Simulation summary

formula & space group & case & functional & calculated band gap [eV] & experimental value \\
\hline
triclinic In$_5$GaAl$_2$O$_{12}$ & #1 & (100) plane strained biaxially by +1% & optB88-vdW & 1.8 & - \\
rhombohedral tetraarsenic triselenide (As$_4$Se$_3$) & #166 & at 1.5 GPa & sX-LDA & 0.0 & - \\
TiSnPtS6 & P3m1 & - & HSE06+D3(BJ) & 0.8 & - \\
tetragonal MgB$_2$GeN$_4$ & #121 & [100] axis strained by +2.4%, remaining dimensions unchanged & HISS & 5.1 & - \\
Zn4SSe3 & P3m1 & at 6 GPa & DD-RSH-CAM & 3.4 & - \\
rhombohedral NaAlSe$_2$ & #166 & - & LC-ωPBE & 7.3 & - \\
hexagonal BeZn$_2$SeTe$_2$ & #186 & - & PBE0 & 2.5 & - \\
monoclinic TiSnS$_2$Se$_2$ & #6 & at 6 GPa & OFR2 & 0.0 & - \\
orthorhombic lead hafnate (PbHfO$_3$) & #46 & - & DD-r²SCANH & 3.9 & PbHfO3 (perovskite, Pbam): band gap 3.4 eV (optical measurement) \\
monoclinic Ga$_3$N$_2$Sb & #8 & - & DFT-LDA & 0.0 & - \\
Ru2AgCu3 & Amm2 & at 3 GPa & r²SCAN & 0.0 & - \\
monoclinic CrCuSe$_4$ & #10 & - & PBEsol+DMFT & 0.0 & - \\
orthorhombic BeHg$_2$O$_3$ & #44 & - & HSE & 0.5 & - \\
GaAlN2 & P4/nmm & - & DD-PBE0 & 3.3 & - \\
zinc blende SiGe & - & uniaxial [001] strain of +3.6% & GGA-PBEsol & 0.3 & Si0.5Ge0.5 (alloy, amorphous): optical gap 1.45 eV (film, hydrogenated a-Si,Ge:H, about 50 at.% Ge, glow discharge, Tauc plot) \\
monoclinic In$_3$GaAsPSb$_2$ & #8 & - & HISS+SOC & 0.3 & - \\
rhombohedral In$_3$Ga$_2$P$_2$As$_3$ & #160 & - & r²SCAN+D3(BJ)-ATM+SOC & 0.3 & - \\
TiRuAl4 & Amm2 & - & HISS & 0.0 & - \\
rhombohedral Ir$_4$As$_4$Te$_3$Se & #146 & - & DD-RSH-CAM & 1.3 & - \\
trigonal SrSbBiO$_6$ & #149 & - & GGA-PBEsol & 1.8 & - \\
trigonal In$_2$AlN$_3$ & #164 & at 9 GPa & DD-r²SCANH & 2.8 & - \\
tetragonal TiMo$_2$Al$_2$ & #127 & - & WC & 0.0 & - \\
rhombohedral KNaBa$_2$Br$_6$ & #146 & - & DD-PBE0+SOC & 7.2 & - \\
hexagonal VMo$_3$N$_4$ & #187 & - & r²SCAN & 0.0 & - \\
CsRbV2N4 & F-43m & -2% uniaxial strain along [110] & MS1 & 0.8 & - \\
tetragonal IrIn$_6$ & #123 & (110) plane strained biaxially by -3% & OFR2 & 0.0 & - \\
tetragonal TaRh$_2$Ga & #139 & in the unit cell of HfRh$_2$Ga & HISS & 0.0 & - \\
hexagonal La$_2$ZnAgGe$_2$ & #187 & - & HISS & 0.0 & - \\
tetragonal Cs$_2$MgH$_4$ & #139 & uniaxial [100] strain of +1.6% & HSE & 3.9 & - \\
cubic calcium chloride (CaCl$_2$) & #225 & - & DFT-LDA & 4.5 & CaCl2 (Pnnm): band gap 10.5 eV (single crystal, XPS and quantum yield) \\
monoclinic Ba$_2$Sr$_4$Se$_3$Te$_3$ & #12 & - & DSH & 3.1 & - \\
Hf2TiN & P63/mmc & - & HSE12s & 0.0 & - \\